We ran DFT-r2SCAN on MnFeCo2 [P4/mmm] and found that its volume is 11.5 Å³ per atom.
We ran DFT-r2SCAN on HfNi [Pnma, No. 62] and found that its volume is 16.0 Å³ per atom.
When ordered Na0.5Li0.5Hf0.5Zr1.5N3 [P3_112, No. 151] is calculated with DFT-r2SCAN, the volume is 12.0 Å³ per atom.
We ran r2SCAN+rVV10 on Ba5YO6 [C2/m] and found that its volume is 19.3 Å³ per atom.
When TlMgI3 [Pnma, No. 62] is calculated with DFT-r2SCAN, the volume is 36.5 Å³ per atom.
We ran DFT-r2SCAN on InGaS3 [P6_1, No. 169] and found that its volume is 23.9 Å³ per atom.
When CuIn5S8 [F-43m, No. 216] is calculated with DFT-r2SCAN, the volume is 22.1 Å³ per atom.
When SrSn2Bi [R-3m] is calculated with r2SCAN+rVV10, the volume is 33.3 Å³ per atom.
When CdSiAs2 [Pna21] is calculated with r2SCANh, the volume is 23.9 Å³ per atom.
When Ag3SiO4 [P4/nmm, No. 129] is calculated with DFT-r2SCAN, the volume is 13.5 Å³ per atom.
We ran HSE06+D3 on silicon ditelluride (SiTe2) [P4_2/nmc, No. 137] and found that its volume is 29.7 Å³ per atom.
When LiYAlPN4 [I-4, No. 82] is calculated with DFT-r2SCAN, the volume is 10.7 Å³ per atom.
We ran DFT-r2SCAN on Ti3Sn2O8 [R-3m, No. 166] and found that its volume is 16.0 Å³ per atom.
We ran DFT-r2SCAN on Gd15CuO24 [R-3, No. 148] and found that its volume is 15.4 Å³ per atom.
When Mg8PtCd7Si16P32 [P-4] is calculated with r2SCANh, the volume is 20.7 Å³ per atom.
When ordered NaTa0.5Nb0.5Te2 [P-6m2, No. 187] is calculated with r2SCAN+rVV10, the volume is 25.0 Å³ per atom.
We ran DFT-r2SCAN on InRe3N6 [P6_322, No. 182] and found that its volume is 11.8 Å³ per atom.
Measurements on Ti5Ge3 (P63/mcm) find a volume of 16.06 Å³/atom (diffraction). We ran DFT-r2SCAN on Ti5Ge3 [P6_3/mcm, No. 193] and found that its volume is 16.0 Å³ per atom.
When (SF6)(F2) [C2/m, No. 12] is calculated with r2SCAN+rVV10, the volume is 12.8 Å³ per atom.
When Li2Pt3Cu2 [Ibam, No. 72] is calculated with DFT-r2SCAN, the volume is 14.0 Å³ per atom.
When K4CaUSi4O14 [P-4n2] is calculated with DFT-HSE06, the volume is 15.4 Å³ per atom.
We ran DFT-r2SCAN on Cu11Au7Si2 [P4/mmm] and found that its volume is 13.7 Å³ per atom.
We ran r2SCAN+rVV10 on (CO2)(TeF6) [R-3, No. 148] and found that its volume is 14.5 Å³ per atom.
We ran DFT-r2SCAN on VAlSi10C12 [P-42m, No. 111] and found that its volume is 10.6 Å³ per atom.